First-principles data

1. NiMn3Te4 (C2/m, #12): optB88-vdW net spin moment 0.42 μB per atom
2. InLiSe (C2/m): PBEsol atomic volume 25.9 Å^3/atom
3. TiNb7N8 (P2/m, #10): PET-OMat-S (machine-learned potential) ΔH_f -1.03 eV per atom
4. tin(II) sulfide (Pmn2_1, #31): r²SCAN+rVV10 (remark: doubtful: it relaxed to a cell whose proportions differ from the given one's by over 8%) atomic volume 26.6 Å^3/atom; vs experiment: SnS (Pnma): volume = 24.31 Å³/atom (diffraction)